Computed values

Task: estimate the r2SCAN+rVV10 result for C11H13ClF3N3O4S3 in Cc.
Answer: atomic volume 10.8 A^3/atom

Q: What does r²SCAN give for orthorhombic CaLaMg4 in Imm2, No. 44?
A: The atomic volume is 29.8 A^3/atom.

Q: What does r2SCAN+rVV10 give for orthorhombic Ba2SrThTe7 in Imm2, No. 44?
A: The atomic volume is 37.4 A^3/atom.

Task: estimate the r2SCAN+rVV10 result for monoclinic Mn2TaTe6 in C2/m, No. 12.
Answer: atomic volume 27.2 A^3/atom

Q: What does r²SCAN give for SrAg2AuIn in Imm2?
A: The atomic volume is 23.9 A^3/atom.

Q: What does r2SCAN+U give for monoclinic Ra2Ni(OH)6 in P2_1/c, No. 14?
A: The atomic volume is 10.9 A^3/atom.

Task: estimate the r2SCAN+rVV10 result for orthorhombic KTl2AuO2 in Pnnm, No. 58.
Answer: atomic volume 22.3 A^3/atom

Task: estimate the r²SCAN result for tetragonal Sc2CuAuC in P4/mmm, No. 123.
Answer: atomic volume 15.7 A^3/atom

Q: What does r²SCAN give for rhombohedral titanium(III) sulfide (Ti2S3) in R-3, No. 148?
A: The atomic volume is 17.7 A^3/atom.

Task: estimate the r²SCAN result for monoclinic Mg17AuAl11 in Cm, No. 8.
Answer: atomic volume 19.5 A^3/atom

Task: estimate the r²SCAN result for cubic antiperovskite Ca3AuN.
Answer: atomic volume 22.2 A^3/atom
When Ca3AuN (Pm-3m) is measured, the volume is 22.42 Å³/atom (diffraction).

Q: What does r²SCAN give for tetragonal Ti2Pd2AlSb in I-42d, No. 122?
A: The atomic volume is 18.7 A^3/atom.